Computed values

Crystal, Symmetry, System, Theory, Result, measured
inverse spinel nickel ferrite, "Imma, orthorhombic", transition: Curie, "r2SCAN+U fit to orders, Monte Carlo", Curie point from a fit to magnetic orderings 722 K, "NiFe2O4 (trevorite, Fd-3m): Curie temperature 585 °C"
NbTe2Br6, "P-1, triclinic", -, r2SCAN+rVV10, volumetric mass density 4.69 g cm⁻³; energy relative to competing phases 17 meV atom⁻¹; cohesive energy E_c 3.01 eV atom⁻¹, -
HfF4 (hafnium tetrafluoride), "I4/mmm, tetragonal", -, DFT-PBE, net magnetization 0.00 μB per atom, -
YPd2Si2, "P4/nmm, tetragonal", -, DFT-r2SCAN, calculated E_gap 0.00 eV, "YPd2Si2 (I4/mmm): band gap 0 eV (a metal, no gap)"